Compound	Space group	Case	measured	Theory	Remark	Result
MgZnO2	P4mm	-	MgZnO2 (alloy, P63mc): band gap = 4.5 eV (film)	GW (G₀W₀@PBE)	-	calculated smallest direct gap 4.712 eV
hexagonal PtSTe	P-6m2	on the lattice of WSTe	-	optB88-vdW	-	electronic density of states near the Fermi level (within about 0.2 eV) 0.682 states/eV per atom
monoclinic ZrSnGe<sub>4</sub>Si<sub>2</sub>O<sub>16</sub>	Cm	-2.4% uniaxial strain along [001]	-	rigid-ion Morse (force field)	doubtful: the cell isn't fully relaxed	mean atomic volume 9.8 Å³ per atom
trigonal Si<sub>3</sub>H	P-3m1	-	-	LDA (VWN)	-	calculated band-gap energy 0.76 eV
diopside (calcium magnesium metasilicate)	C2/c	-	volume = 10.96 Å³/atom (297 K, diffraction)	SevenNet-l3i5 (machine-learned potential)	-	mean atomic volume 11.4 Å³ per atom
NiCo2As2Cl2	Cm	-	-	PET-OMat-S (machine-learned potential)	-	heat of formation -0.18 eV atom⁻¹
hexagonal GaPb<sub>3</sub>	P6<sub>3</sub>/mmc	+3% biaxial strain in the (0001) plane, other dimensions held	-	DFT-PBE	-	avg. NN distance r<sub>NN</sub> 3.488 Å; shortest Ga–neighbor distance in the first coordination shell 3.520 Å; longest center-to-vertex distance in the Ga coordination polyhedron 3.524 Å
rock-salt GaAs	Fm-3m	-	-	revPBE+D3(BJ)	-	electronic density of states near the Fermi level (within about 0.2 eV) 0.538 states/eV per atom; mean carrier speed at the Fermi energy 9.497 10⁵ m/s
trigonal MnZnO<sub>2</sub>	P3m1	-	-	SevenNet-l3i5 (machine-learned potential)	-	B<sub>0</sub> 95 GPa
BiSbTe3	R3m	+0.75% uniaxial strain along [11-20]	-	PBE+D3(BJ)	-	a 4.333 Å; unit cell dimension c 29.93 Å; crystal density 7.270 g cm⁻³; avg. NN distance r<sub>NN</sub> 3.063 Å; shortest Sb–neighbor distance in the first coordination shell 3.012 Å; longest center-to-vertex distance in the Sb coordination polyhedron 3.165 Å
cubic STO	Pm-3m	+1% uniaxial strain along [110]	unstrained SrTiO3 (cubic perovskite, Pm-3m): smallest direct gap = 3.75 eV	GW (G₀W₀@PBE)	-	calculated smallest direct gap 3.591 eV
hcp Cu	P63/mmc	-	Cu (Fm-3m): volume = 11.81 Å³/atom (diffraction)	MEAM (force field)	-	mean atomic volume 11.8 Å³ per atom